Calculated properties

* perovskite potassium magnesium fluoride: MS2 (remark: without LO-TO splitting) highest phonon wavenumber at q = 0 (without LO–TO splitting) 469 cm^-1; vs experiment: highest zone-centre phonon 456.7 cm⁻¹ (single crystal, infrared reflectivity at room temperature)
* rhombohedral antimony telluride in R3̄m, rhombohedral: DFT-PBEsol shear modulus (isotropic average) 24.5 GPa, isotropic Young's modulus 60.3 GPa, isotropic transverse contraction ratio 0.231, elastic tensor component C11 80.3 GPa, elastic tensor component C12 19.5 GPa, elastic tensor component C13 25.1 GPa; vs experiment: shear modulus 18 GPa (polycrystal, 300 K, resonant ultrasound), Young's modulus 45 GPa (polycrystal, 300 K, resonant ultrasound)
* higher manganese silicide Mn₁₅Si₂₆: HSE06+D3 atomic volume 11.6 Å³/atom; vs experiment: volume 12.18 Å³/atom (diffraction)
* Ni2MnGa in Fm-3m: OFR2 spin contribution to the Ni magnetic moment 0.43 Bohr magnetons, spin contribution to the Mn magnetic moment 3.37 Bohr magnetons; vs experiment: ordered moment 0.24 μB (L2_1, for Ni, extrapolated to 0 K, polarised neutron scattering), ordered moment 2.74 μB (L2_1, for Mn, extrapolated to 0 K, polarised neutron scattering)
* fluorite-type terbium dioxide, explicit 4f valence electrons: LDA+U atomic volume 11.7 Å³/atom; vs experiment: volume 11.81 Å³/atom (diffraction)
* dichromium nitride (Cr₂N) in P3̄1m, trigonal: revPBE+D3 lattice parameter a 4.718 Å, c 4.400 Å; vs experiment: a = 4.8, c = 4.47 Å (ε, hexagonal)
* dicalcium cuprate (Ca₂CuO₃) in Immm, orthorhombic: HSE06+D3 K0 133 GPa
* zincblende gallium antimonide in F4̄3m, cubic: hybrid DFT (HSE06) computed smallest direct gap 0.68 eV; vs experiment: band gap 0.72 eV (zinc blende, 300 K, optical absorption)
* antifluorite K2Se in Fm-3m: r2SCAN+rVV10 computed energy band gap 2.49 eV
* magnetite (iron(II,III) oxide) in Fd3̄m, cubic: DFT (r2SCAN) (remark: without LO-TO splitting) highest phonon wavenumber at q = 0 (without LO–TO splitting) 661 cm^-1; vs experiment: highest zone-centre phonon 670 cm⁻¹ (cubic spinel (above Verwey transition), single crystal, 150 K, polarized Raman scattering)
* sinoite (disilicon dinitride oxide): DFT (r2SCAN) K0 135 GPa
* Ca2Fe2O5 in Pnma: r2SCAN+D3 elastic tensor component C33 229 GPa, elastic tensor component C44 67.6 GPa, elastic tensor component C66 64.4 GPa
* K₂PdSe₁₀ in Pbam, orthorhombic: HSE06+D3 lattice parameter a 8.164 Å, b-axis lattice constant 16.196 Å, c 10.735 Å
* spinel cobalt chromite: DFT (LDA) formation energy -1.80 eV atom⁻¹; vs experiment: formation enthalpy -1432.2 kJ/mol (spinel, 298 K)
* otavite (CdCO3) in R-3c: DFT (r2SCAN) atomic volume 11.5 Å³/atom; vs experiment: volume 11.39 Å³/atom (diffraction)
* calcium iodide (CaI₂) in P3̄m1, trigonal: DFT (r2SCAN) atomic volume 42.6 Å³/atom
* B2 ruthenium aluminide in Pm3̄m, cubic: PET-OMat (a learned potential that was trained on PBE), at its own relaxed structure and not DFT's formation energy -0.63 eV atom⁻¹; vs experiment: formation enthalpy -120 kJ/mol
* monoclinic copper germanium sulfide: revPBE elastic tensor component C33 117 GPa, elastic tensor component C44 26.7 GPa, elastic tensor component C66 37.0 GPa
* potassium trihydrogen selenite (KH₃Se₂O₆) in Pbcn, orthorhombic: revPBE formation energy -0.94 eV atom⁻¹; vs experiment: formation enthalpy -1329.1 kJ/mol (polycrystal, 298.15 K, solution calorimetry)
* chromium(III) fluoride (CrF₃) in R3̄c, rhombohedral: BEEF-vdW atomic volume 12.6 Å³/atom
* K2Si2O5 in Cc: hybrid DFT (HSE06) lattice parameter a 16.686 Å, b-axis lattice constant 11.310 Å, c 10.040 Å, ∠(a, c) 116.66 °
* 2H graphite (carbon): vdW-DF-cx lattice parameter a 2.467 Å, c 6.577 Å; vs experiment: a = 2.46, c = 6.74 Å (graphite)
* CdCl2-type manganese(II) chloride: vdW-DF-cx atomic volume 22.6 Å³/atom
* B19 TiPd in Pmma, orthorhombic: vdW-DF-cx magnetic moment per atom 0.00 Bohr magnetons per atom
* barium manganite (BaMnO₃) in P6₃mc, hexagonal: revPBE (remark: the highest polar mode's) Γ-point TO mode frequency 634 cm^-1
* pyrite-type OsS2 in Pa-3: optB88-vdW atomic volume 15.3 Å³/atom; vs experiment: volume 14.79 Å³/atom (diffraction)
* D022 titanium trialuminide: revPBE formation energy -0.39 eV atom⁻¹; vs experiment: formation enthalpy -146.4 kJ/mol, or -0.3793 eV/atom (DO22, 298 K)
* barium manganese arsenide (BaMn₂As₂) in I4/mmm, tetragonal, geometry optimized with r2SCAN: G0W0@r2SCAN+U computed smallest direct gap 1.31 eV
* tetragonal barium carbide: DFT-PBE formation energy 0.07 eV atom⁻¹; vs experiment: formation enthalpy -18 kcal/mol (298 K)
* CaMg2 in P63/mmc: hybrid DFT (HSE06) formation energy -0.13 eV atom⁻¹; vs experiment: formation enthalpy -39.3 kJ/mol, or -0.136 eV/atom
* spinel CuRh₂S₄ in Fd3̄m, cubic: HSEsol formation energy -0.66 eV atom⁻¹
* barium magnesium fluoride (BaMgF₄) in Cmc2₁, orthorhombic: BLYP lattice parameter a 4.172 Å, b-axis lattice constant 15.070 Å, c 5.971 Å; vs experiment: a = 4.119, b = 14.476, c = 5.813 Å (100 K, diffraction, on the paper's own axes)